formula, space group, case, method, remark, result, experiment
In2Al2N3Sb, No. 8, -, PET-MAD-S 1.6 (machine-learned potential), -, lowest optical phonon at the zone centre (negative if imaginary) 75.27 cm⁻¹, -
rhombohedral BaTiO3, No. 160, -, MACE-MPA-0 (machine-learned potential), -, volume 13 Å³ per atom, volume = 12.84 Å³/atom (diffraction)
rock-salt CdO, -, -, GGA-PBEsol, -, energy of formation -1.1 eV per atom, "formation enthalpy = -258.2 kJ/mol (fcc, 298 K)"
TiPtSe3Te, No. 156, -, vdW-DF2, -, volume 26 Å³ per atom, -
La2GaSi2, No. 127, -, HSE, -, energy of formation -0.7 eV per atom, -
Hf2Sn2PtS10, No. 164, -, r2SCAN+rVV10, -, volume 22 Å³ per atom, -
HfCu4Al3, No. 123, -, r²SCAN, -, density of states within about 0.2 eV of the Fermi level 0.269 states/eV per atom, -
B27 TiSi, -, -, r²SCAN, -, longest distance from Ti to its first shell of neighbours 2.753 Å, -
CaPtSiGe2, I4mm, -1.2% biaxial strain in the (110) plane, r²SCAN, -, lowest optical phonon at the zone centre (negative if imaginary) 103.4 cm⁻¹, -
CsHF2, No. 166, -, GGA-PBEsol, -, bulk modulus 17 GPa, -
CdNbIr2, No. 123, -, BEEF-vdW, -, lowest optical phonon at the zone centre (negative if imaginary) 70.35 cm⁻¹, -
CdHgSTe, No. 8, shear strain of +3.6% between the [010] and [001] directions, Stillinger-Weber (force field), -, lowest optical phonon at the zone centre (negative if imaginary) 49.09 cm⁻¹, -
Si4GeSn3, R3m, -, HSE, -, volume 26 Å³ per atom, -
InGa4Sb3P2, No. 44, -, GGA-PBEsol, -, energy of formation -0.2 eV per atom, -
Mo2BGa, No. 194, -, r²SCAN, -, energy of formation -0.3 eV per atom, -
Ru2Mo3N5, P-6m2, -, GGA-PBEsol, without LO-TO splitting, top optical phonon 616 cm⁻¹, -
Zr3NiIn2, No. 164, -, r²SCAN, -, volume 20 Å³ per atom, -
orthorhombic Zr3N4, -, -, r²SCAN, -, calculated band gap 1.4 eV, band gap = 1.8 eV (optical absorption)
Sc3Al, No. 221, -, mBEEF, -, volume 22 Å³ per atom, -
HgZn4Te3S2, No. 1, -, PET-OMAD-S (machine-learned potential), -, transverse speed of sound in a polycrystal 1.986 km/s; elastic Debye temperature 225.7 K, -
ZrSn3Te8, R-3m, -, DFT-LDA, -, volume 31 Å³ per atom, -
MgSnZn2Te4, No. 82, -, GGA-PBEsol, -, calculated band gap 0.6 eV, -
ZnHOF, No. 160, relaxed from the Cm phase, SOGGA11, -, calculated smallest direct gap 3.714 eV, -
GaIn4BAs6, No. 8, -, r²SCAN, -, density 5.526 g/cm³; mean distance to the nearest neighbour 2.414 Å; lattice constant a 21.43 Å; lattice constant b 4.094 Å; lattice constant c 6.778 Å; β of the conventional cell 90.07 °, -